ScInN2 (P4/mmm) (at 3 GPa) was studied in DFT-PBEsol (remark: without LO-TO splitting), where its highest optical phonon frequency at Γ equals 520 1/cm. rhombohedral ordered In₀.₂₅Sc₀.₂₅Al₀.₅N (R3̄m, #166) was studied in DFT-PBEsol (remark: without LO-TO splitting), where its highest optical phonon frequency at Γ equals 721 1/cm. B2 InRh was studied in DFT (LDA) (remark: without LO-TO splitting), where its highest optical phonon frequency at Γ equals 184 1/cm. Within DFT-PBEsol, rhombohedral lanthanum aluminium oxide (remark: without LO-TO splitting) is found to have a highest optical phonon frequency at Γ of 754 1/cm. tetragonal Co₂CaGe₂ (I4/mmm, #139) was studied in PET-OMAD-S (machine-learned potential) (remark: without LO-TO splitting), where its highest optical phonon frequency at Γ equals 305 1/cm. Within DFT-r2SCAN, rhombohedral ordered InP₀.₅Sb₀.₅ (R3̄m, #166) (remark: without LO-TO splitting) is found to have a highest optical phonon frequency at Γ of 186 1/cm. tetragonal Ti₂ZrVN₄ (P4/mmm, #123) was studied in DFT-PBEsol (remark: without LO-TO splitting), where its highest optical phonon frequency at Γ equals 665 1/cm. beta-MgPd₃ (Pm3̄m, #221) was studied in DFT-PBEsol (remark: without LO-TO splitting), where its highest optical phonon frequency at Γ equals 268 1/cm. tetragonal In₄P₃Bi (I4̄2m, #121) was studied in DFT-PBEsol (remark: without LO-TO splitting), where its highest optical phonon frequency at Γ equals 312 1/cm. Within DFT-PBE, cubic titanium(IV) carbide (remark: without LO-TO splitting) is found to have a highest optical phonon frequency at Γ of 515 1/cm. Ag3Sn (Pm-3m) was studied in PET-OMAD-S (machine-learned potential) (remark: without LO-TO splitting), where its highest optical phonon frequency at Γ equals 161 1/cm. tetragonal RuTaN (P4/nmm, #129) was studied in DFT-PBEsol (remark: without LO-TO splitting), where its highest optical phonon frequency at Γ equals 580 1/cm. rock salt rubidium fluoride (pressurized to 3 GPa) was studied in DFT-PBE (remark: without LO-TO splitting), where its highest optical phonon frequency at Γ equals 172 1/cm. In experiments on RbF (Fm-3m) at ambient pressure, the highest zone-centre phonon is 156 cm⁻¹ (far-infrared reflection). Within DFT-PBEsol, tetragonal GaIn₂P₂As (I4̄m2, #119) (remark: without LO-TO splitting) is found to have a highest optical phonon frequency at Γ of 327 1/cm. hexagonal Ag₅Sr (P6/mmm, #191) was studied in DFT-PBEsol (remark: without LO-TO splitting), where its highest optical phonon frequency at Γ equals 198 1/cm. CsCl-type RuTi was studied in PET-OMat-S (machine-learned potential) (remark: without LO-TO splitting), where its highest optical phonon frequency at Γ equals 214 1/cm. Within DFT-PBEsol, AuCu3-type In₃Y (Pm3̄m, #221) ((001) in-plane biaxial strain of +1%) (remark: without LO-TO splitting) is found to have a highest optical phonon frequency at Γ of 164 1/cm. Within DFT-PBE, antifluorite dilithium selenide (remark: without LO-TO splitting) is found to have a highest optical phonon frequency at Γ of 338 1/cm. B2 nickel monoaluminide (pressurized to 7.5 GPa) was studied in DFT-PBE (remark: without LO-TO splitting), where its highest optical phonon frequency at Γ equals 315 1/cm. trigonal SnSi₂ (P3m1, #156) was studied in DFT-PBEsol (remark: without LO-TO splitting), where its highest optical phonon frequency at Γ equals 457 1/cm. cubic AlRu₂Mo (Fm3̄m, #225) was studied in DFT-PBEsol (remark: without LO-TO splitting), where its highest optical phonon frequency at Γ equals 319 1/cm. Within DFT-PBEsol, rhombohedral SnN₃ (R3̄m, #166) (remark: without LO-TO splitting) is found to have a highest optical phonon frequency at Γ of 996 1/cm. TiAl2 (P-3m1) was studied in DFT-PBEsol (remark: without LO-TO splitting), where its highest optical phonon frequency at Γ equals 299 1/cm. Within DFT-PBEsol, cubic calcium dichloride (CaCl₂) (Fm3̄m, #225) (remark: without LO-TO splitting) is found to have a highest optical phonon frequency at Γ of 195 1/cm. KBiS2 (R-3m) was studied in DFT-PBEsol (remark: without LO-TO splitting), where its highest optical phonon frequency at Γ equals 251 1/cm. tetragonal ordered AlAs₀.₅Sb₀.₅ (P4̄m2, #115) (pressurized to 3 GPa) was studied in DFT-PBEsol (remark: without LO-TO splitting), where its highest optical phonon frequency at Γ equals 370 1/cm. Within DFT-r2SCAN, hexagonal RuZr₂N (P6₃/mmc, #194) (remark: without LO-TO splitting) is found to have a highest optical phonon frequency at Γ of 492 1/cm. rutile-type iridium(IV) oxide was studied in MACE-MPA-0 (machine-learned potential) (remark: without LO-TO splitting), where its highest optical phonon frequency at Γ equals 661 1/cm. In the lab, IrO2 (P42/mnm) shows a highest zone-centre phonon of 752 cm⁻¹ (rutile, A1g, highest of Raman-active modes only, Raman scattering). Within PET-OMAD-S (machine-learned potential), tetragonal TiSiC₂ (P4̄m2, #115) (remark: without LO-TO splitting) is found to have a highest optical phonon frequency at Γ of 802 1/cm. Within DFT-PBEsol, trigonal Al₃PAs₂ (P3m1, #156) ((101̄0) in-plane biaxial strain of -2%) (remark: without LO-TO splitting) is found to have a highest optical phonon frequency at Γ of 442 1/cm. cubic cadmium(II) telluride ((001) biaxial strain, ε_∥ = +3%, ε_⊥ = 0) was studied in DFT (LDA) (remark: without LO-TO splitting), where its highest optical phonon frequency at Γ equals 134 1/cm. In experiments on unstrained CdTe (F-43m), the highest zone-centre phonon is 141 cm⁻¹ (Raman scattering). trigonal B₂NP (P3m1, #156) was studied in PET-OMAD-S (machine-learned potential) (remark: without LO-TO splitting), where its highest optical phonon frequency at Γ equals 963 1/cm.